[AM05] ordered Mg₀.₅Zn₀.₅O in R3m (remark: doubtful: it includes the strain energy of another functional's geometry): E_f = -1.97 eV atom⁻¹
[r2SCAN] CaBaZr2O6 in Amm2 (remark: doubtful): E_f = -3.58 eV atom⁻¹
[r2SCAN+SOC] GeBi₂Te₄ in R3m (remark: doubtful: it includes the strain energy of another functional's geometry): E_f = -0.12 eV atom⁻¹; vs expt.: GeBi2Te4 (R-3m): formation enthalpy = -149.8 kJ/mol (powder, 298 K, EMF of concentration cells)
[PET-OMat-S (machine-learned potential)] Ta₂Si in I4/mcm: E_f = -0.57 eV atom⁻¹; vs expt.: formation enthalpy = -127 kJ/mol (298 K)
[PBE] SnGeSi₄ in C222₁ (remark: doubtful: it includes the strain energy of another functional's geometry): E_f = 0.09 eV atom⁻¹
[r2SCAN] ordered Hf₀.₅Zr₀.₅I₄ in P2 (remark: doubtful: it includes the strain energy of another functional's geometry): E_f = -1.27 eV atom⁻¹
[optB86b-vdW] ordered W₀.₅Mo₀.₅Te₂ in Pmn2₁ (remark: doubtful: it includes the strain energy of another functional's geometry): E_f = -0.15 eV atom⁻¹
[r2SCAN] ordered Zn₂Sn₀.₅Si₀.₅O₄ in F-43m: E_f = -1.86 eV atom⁻¹